BaZn2AgSi [I4mm] by hybrid DFT (HSE06) → volume 22.2 Å³/atom
AuKO2 [Cmcm], (001) in-plane biaxial strain of -1.5% by optPBE-vdW → volume 19.0 Å³/atom; vs measured: unstrained AuKO2 (Pmmm): volume 15.75 Å³/atom (diffraction)
Au2LaSnZn [F222] by optB88-vdW → volume 23.2 Å³/atom
Ga2RhZn3 [Immm] by DFT (PBEsol) → volume 15.7 Å³/atom
O6Pd2Zr [P-31m], uniaxial strain ∥ [1-100]: +0.5% by DFT (r2SCAN) → volume 11.3 Å³/atom
SrZn2O3 [Immm], -1.5% biaxial strain in the (001) plane by rigid-ion Morse (force field) → volume 11.9 Å³/atom
BiRbTe2 [R-3m] by DFT (PBEsol) → volume 37.8 Å³/atom
AgInSn [Ima2] by DFT-LDA → volume 21.9 Å³/atom